crystal & symmetry & case & method & remark & result & experiment \\
\hline
Zn2SeTe & R3m & ordering with R3m symmetry, 12% of pairs unlike & r²SCAN & - & formation enthalpy -0.68 eV per atom & - \\
Hg2Mg3S4Se & R3m & +4.5% [11-20]/[0001] shear strain & r²SCAN & - & m_h* (harmonic average over directions) 0.363 m_0; strain-induced change in total energy 2.382 meV per atom; shear stress 0.691 GPa & - \\
ZnNbF6 (zinc niobium fluoride) & Fm-3m & (001) in-plane biaxial strain of -1% & PBEsol & doubtful: the average over energy may be far from the value at the Fermi level itself, and can even change the other way & mean density of states in a window of roughly ±0.2 eV centred on E_F 1.807 states/eV per atom & - \\
PdPt2AsTe & P2_1/m & - & LDA & - & calculated electronic band gap 0.00 eV & - \\
Cs2RbSbF6 & Fm-3m & - & HSE06 & - & volume 23.3 Å³ per atom & - \\
BN & Fmm2 & +3% [100]/[010] shear strain & rev-vdW-DF2 & doubtful: the k-points may have missed a band edge, or a crossing of bands & calculated direct gap E_g,dir 4.489 eV & BN (hexagonal (h-BN), P63/mmc): smallest direct gap 6.4 eV (film, 300 K, photocurrent spectroscopy) \\
HfPdNi2Si4 (hafnium palladium nickel silicide) & Pm & under uniaxial strain of +2.4% in the [001] direction, other dimensions fixed & PET-OMat-S (machine-learned potential) & - & strain-induced change in total energy 3.764 meV per atom; σ (uniaxial, tension positive) 3.575 GPa & - \\
CaRuCoO6 (calcium ruthenium cobalt oxide) & P-31m & - & HSE06 & - & calculated electronic band gap 0.00 eV & - \\
Sc-Ru compound ScRu2 & Fd-3m & - & HISS & - & compression modulus 216 GPa & - \\
Sn2HgZnS4 & Cm & - & MACE-MPA-0 (machine-learned potential) & - & lowest zone-centre optic mode frequency (negative when imaginary) 33.16 1/cm & - \\
CrB-type ScSi & - & under 8 GPa pressure & vdW-DF & - & mean density of states in a window of roughly ±0.2 eV centred on E_F 0.513 states/eV per atom; mean Fermi velocity ⟨v_F⟩ 4.258 10⁵ m/s & - \\
scheelite-type BaWO4 & I41/a & started as C2/c & r²SCAN & doubtful: a label or description may not fit the structure that was computed & compression modulus 64 GPa & bulk modulus 57 GPa \\